Simulation summary

When Rb2PtC2 (space group #164) is calculated with HSE06@PBE, the calculated band gap is 1.88 eV.

When zinc-blende gallium nitride (ε_biax = +1.5% in the (001) plane) is calculated with Tersoff (force field), the volume is 11.5 Å³ per atom. Measurements on unstrained GaN (P63mc) find a volume of 11.52 Å³/atom (diffraction).

We ran r2SCAN meta-GGA on SrPbGe2O6 (space group #123) (+1.5% [001] uniaxial strain) and found that its volume is 11.3 Å³ per atom.

We ran DFT (PBE) on Ca4CTeI2 (space group #12) and found that its energy of formation is -1.05 eV per atom.

When CaAgAs (space group #194) is calculated with PET-MAD-S 1.6 (machine-learned potential), the volume is 22.4 Å³ per atom. Measurements on CaAgAs (P-62m) find a volume of 21.32 Å³/atom (diffraction).

When GeZr2O6 (space group C2) is calculated with DFT (PBE), the mean electron mass is 0.69 electron masses.

We ran HSE06@PBE on a 2D slab of GaS (gallium(II) sulfide) and found that its ionization potential is 6.53 eV.

When Ti3Mn (space group Pm-3m) is calculated with AM05 (remark: doubtful: the cell is unstable against strain in DFT), the elastic constant C11 is 94.18 GPa, the elastic constant C12 is 114.7 GPa and the elastic constant C44 is 33.99 GPa.